Computed values

Crystal & Space group & Case & measured & Functional & Remark & Result \\
\hline
GaB7P8 & Pmm2 & - & - & r²SCAN+D3(BJ) & - & calculated band gap 0.32 eV \\
Hf-Ta compound HfTa & P3̄m1 & - & - & DFT (PBEsol) & - & ΔE_f 0.25 eV/atom \\
AlAsGa₂Sb₂ & P3m1 & +0.5% isotropic strain within the (0001) plane & - & DFT (LDA) & - & mean atomic volume 26.3 Å³/atom \\
tungsten molybdenum sulfide WMoS₄ & - & atomically thin sheet, -1% equibiaxial in-plane strain & - & DFT (PBE) & - & ionization energy 5.78 eV \\
BaMnSb2 & I4/mmm & +0.75% uniaxial strain along [110] & unstrained BaMnSb2 (I4/mmm): volume 31.22 Å³/atom (diffraction) & MACE-MPA-0 (machine-learned potential) & - & mean atomic volume 30.9 Å³/atom \\
zirconium tungsten molybdenum nitride ZrWMo₂N₄ & P2/m & at p = 4.5 GPa & - & DFT (r2SCAN) & - & unit-cell parameter a 4.975 angstrom; unit-cell parameter b 2.910 angstrom; lattice constant c 5.757 angstrom; D_calc 10.42 g/cc; mean distance to the closest neighbouring atom 2.174 angstrom; minimum first-shell distance around Mo 2.183 angstrom \\
nickel mercury fluoride NiHgF₃ & Pm3̄m & - & - & AM05+U & - & near-Fermi-level density of states (DOS, window half-width ≈ 0.2 eV) 0.427 states/eV per atom; degree of spin polarisation around E_F 6.80 %; max. atomic spin moment m_s 1.862 μB \\
Mn-Ni compound MnNi₃ & Pm3̄m & cell parameters taken from MnPt₃ & unstrained MnNi3 (alloy, Pm-3m): ordered moment 3.2 μB (for Mn, Neutron diffraction) & DFT (LDA) & - & near-Fermi-level density of states (DOS, window half-width ≈ 0.2 eV) 1.212 states/eV per atom; Fermi velocity averaged over the Fermi surface 2.448 10⁵ m/s; degree of spin polarisation around E_F -56.47 %; max. atomic spin moment m_s 3.592 μB \\
tin silicide Sn₃Si & P3m1 & - & - & DFT (PBEsol) & without LO-TO splitting & highest phonon wavenumber at q = 0 (without LO–TO splitting) 313 cm^-1 \\
Co2AgSn & Fm-3m & - & - & DFT (PBE) & not the ground state & D_calc 9.736 g/cc; mean distance to the closest neighbouring atom 2.672 angstrom; unit-cell parameter a 6.171 angstrom; average Co-site bond length (8 nearest neighbors) 2.672 angstrom \\
gallium aluminum oxide Ga₃AlO₆ & R3 & - & - & revTPSS & doubtful: it includes the strain energy of another functional's geometry & ΔE_f -2.19 eV/atom \\
cadmium bismuth tin sulfide CdBi₂SnS₆ & - & atomically thin sheet & - & PET-MAD-S 1.6 (machine-learned potential) & - & ΔE_f -0.35 eV/atom \\